{"formula": "Ba2 Mo1 O6 Pb1", "sg": "I4/m, tetragonal", "xc": "CHGNet 0.3.0+D3(BJ) (machine-learned potential)", "lowest ω_opt(Γ) (< 0 if imaginary) [1/cm]": -29.84}
{"formula": "MnCoGe", "sg": "P63/mmc", "xc": "GGA-PBEsol", "total magnetic moment per atom [μB per atom]": 0.94, "lab value": "saturation moment per atom = 0.9 μB (Ni2In type)"}
{"formula": "Cu2 Ge1 Mn1 Se4", "sg": "I-42m, tetragonal", "xc": "PET-OMat-S (machine-learned potential)", "VRH shear modulus G [GPa]": 22.28, "isotropic Young's modulus in the Voigt–Reuss–Hill (VRH) scheme [GPa]": 59.25, "C11 [GPa]": 77.09, "C12 [GPa]": 52.29, "C13 [GPa]": 46.81, "C33 [GPa]": 75.58}
{"formula": "H1 Ni1 S2", "sg": "Pmn21, orthorhombic", "case": "in the HRhS2 lattice", "xc": "HSE06+D3(BJ)", "calculated E_gap [eV]": 0.00}
{"formula": "Sn3CdS4", "sg": "Pm-3m", "xc": "r²SCAN", "average DOS within approximately ±0.2 eV of the Fermi level [states/eV per atom]": 0.130, "VRH shear modulus G [GPa]": 31.70, "isotropic Young's modulus in the Voigt–Reuss–Hill (VRH) scheme [GPa]": 81.57, "C11 [GPa]": 143.6, "C12 [GPa]": 23.83, "C44 [GPa]": 20.10}
{"formula": "In1 La2 Ni2", "sg": "P4/mbm, tetragonal", "case": "+3.6% biaxial strain parallel to (100)", "xc": "SCAN", "calculated E_gap [eV]": 0.00, "lab value": "unstrained In1 La2 Ni2 (P4/mbm): band gap = 0 eV (a metal, no gap)"}
{"formula": "As2 Sb2 Te3", "sg": "Pm, monoclinic", "case": "under an applied pressure of 1.5 GPa", "xc": "rev-vdW-DF2", "calculated E_gap [eV]": 0.00}
{"formula": "Cd1 Cu2 Ge1 S2 Te2", "sg": "Fmm2, orthorhombic", "case": "uniaxial strain ∥ [001]: +1.5%, transverse dimensions constant", "xc": "HSE", "calculated minimum vertical band gap [eV]": 0.812}
{"formula": "Al1 Ge2 Ni7", "sg": "I4/mmm, tetragonal", "xc": "PET-OMat-S (machine-learned potential)", "compression modulus [GPa]": 161}
{"formula": "Au2 Cu1 Sn3", "sg": "R-3c, rhombohedral", "xc": "SevenNet-l3i5 (machine-learned potential)", "lowest ω_opt(Γ) (< 0 if imaginary) [1/cm]": 43.14}
{"formula": "C5H5NO", "sg": "P41212, tetragonal", "case": "under an applied pressure of 6 GPa", "xc": "r²SCAN+D3(BJ)", "hole effective mass (harmonic mean over directions) [mₑ]": 2.263}
{"formula": "CaAl2Sb2", "sg": "R-3m", "xc": "PET-OMAD-S (machine-learned potential)", "average volume per atom [A^3/atom]": 27.8}
{"formula": "Al2 As7 Ga5 In1 Sb1", "sg": "Pm, monoclinic", "case": "-1% [001] uniaxial strain", "xc": "r²SCAN", "average volume per atom [A^3/atom]": 24.1}
{"formula": "Ba2 I6 Sr1", "sg": "P-62m, hexagonal", "xc": "HSE", "calculated minimum vertical band gap [eV]": 3.809, "VRH shear modulus G [GPa]": 9.69, "isotropic Young's modulus in the Voigt–Reuss–Hill (VRH) scheme [GPa]": 25.61, "C11 [GPa]": 36.80, "C12 [GPa]": 21.91, "C13 [GPa]": 17.21}
{"formula": "Al2 B3 In2 N7", "sg": "Imm2, orthorhombic", "xc": "GGA-PBEsol", "CBM effective mass [mₑ]": 0.31}
{"formula": "tin ditelluride", "sg": "Pnnm, orthorhombic", "xc": "GGA-PBEsol", "D_calc [g/cm³]": 6.206, "mean distance to the closest neighbouring atom [Å]": 2.923, "cell length a [Å]": 5.681, "cell parameter along the b axis [Å]": 8.048, "unit-cell edge length c [Å]": 4.377, "average Sn-site bond length (6 nearest neighbors) [Å]": 3.100}
{"formula": "Ni4 Ta1 V3", "sg": "Pmm2, orthorhombic", "xc": "PET-OMat-S (machine-learned potential)", "remark": "without LO-TO splitting", "highest optical phonon frequency at Γ [1/cm]": 318}
{"formula": "Co1 Ni2 Pt1 Ru2", "sg": "P4mm, tetragonal", "xc": "DFT-LDA", "remark": "without LO-TO splitting", "highest optical phonon frequency at Γ [1/cm]": 280}
{"formula": "V5RhSi2", "sg": "P-4m2", "xc": "PET-OMat-S (machine-learned potential)", "average volume per atom [A^3/atom]": 13.1}
{"formula": "2H-tantalum disulphide", "sg": "P63/mmc, hexagonal", "case": "+2.4% [1-100] uniaxial strain", "xc": "OFR2", "average DOS within approximately ±0.2 eV of the Fermi level [states/eV per atom]": 0.807}
{"formula": "Ca2 Cu1 O4 Zn1", "sg": "Cmmm, orthorhombic", "xc": "r²SCAN", "D_calc [g/cm³]": 4.735, "mean distance to the closest neighbouring atom [Å]": 2.072, "cell length a [Å]": 6.302, "cell parameter along the b axis [Å]": 7.775, "unit-cell edge length c [Å]": 3.909, "average Zn-site bond length (4 nearest neighbors) [Å]": 1.969}
{"formula": "neon", "sg": "Fm-3m, cubic", "case": "under an applied pressure of 4 GPa", "xc": "evGW0@r²SCAN", "calculated minimum vertical band gap [eV]": 20.98, "lab value": "Ne (solid, Fm-3m) at ambient pressure: band gap = 21.5 eV (solid)"}
{"formula": "S2 Se4 Ti1 W2", "sg": "P3m1, trigonal", "xc": "rMS-RPBEl", "spectral reflectance at 589 nm [%]": 35.13, "index of refraction at 589 nm": 3.795, "optical extinction coefficient at a wavelength of 589 nm": 0.639, "index of refraction at 193 nm": 1.653, "optical extinction coefficient at a wavelength of 193 nm": 2.147}
{"formula": "Ge2 La2 N2 Pd1 Pt1", "sg": "P-4m2, tetragonal", "case": "-0.8% [110] uniaxial strain", "xc": "r²SCAN", "average volume per atom [A^3/atom]": 17.6}
{"formula": "Bi2 Nb1 P2 Ta1", "sg": "Pm, monoclinic", "xc": "GGA-PBEsol", "remark": "without LO-TO splitting", "highest optical phonon frequency at Γ [1/cm]": 388}
{"formula": "Fe1 Mn1 Re1 Ta4 W1", "sg": "Pmm2, orthorhombic", "xc": "PET-OMat-S (machine-learned potential)", "remark": "without LO-TO splitting", "highest optical phonon frequency at Γ [1/cm]": 267}
{"formula": "Gd1 Pd1 Sn1", "sg": "P-62m, hexagonal", "xc": "MVS", "average DOS within approximately ±0.2 eV of the Fermi level [states/eV per atom]": 0.316, "spin polarization around the Fermi energy [%]": 4.23, "maximum spin magnetic moment on a single atom [Bohr magnetons]": 6.845}
{"formula": "CuAl2-type iron digermanide", "case": "+1% [100] uniaxial strain", "xc": "r²SCAN", "remark": "doubtful: the average over energy may be far from the value at the Fermi level itself, and can even change the other way", "average DOS within approximately ±0.2 eV of the Fermi level [states/eV per atom]": 0.395}
{"formula": "Ir1 Ni1 P1", "sg": "P4/nmm, tetragonal", "xc": "WC", "average DOS within approximately ±0.2 eV of the Fermi level [states/eV per atom]": 0.105}
{"formula": "Br4 C6 O6 Ru2", "sg": "C2/m, monoclinic", "case": "+3.6% [100]/[010] shear strain", "xc": "optB88-vdW", "remark": "doubtful", "hole effective mass (harmonic mean over directions) [mₑ]": 6.103}
{"formula": "Cd4 Mg1 S8 Zn3", "sg": "P3m1, trigonal", "xc": "HSE", "calculated minimum vertical band gap [eV]": 2.383}
{"formula": "In4 Ir1", "sg": "Im-3m, cubic", "xc": "HSE", "heat of formation [eV per atom]": -0.10}